Computed values

When TaNO (P21/c) at ambient pressure is measured, the band gap is 2.4 eV (powder, diffuse reflectance). DD-PBE0 predicts that beta-TaNO (external pressure of 15 GPa) has a computed band gap of 2.90 eV.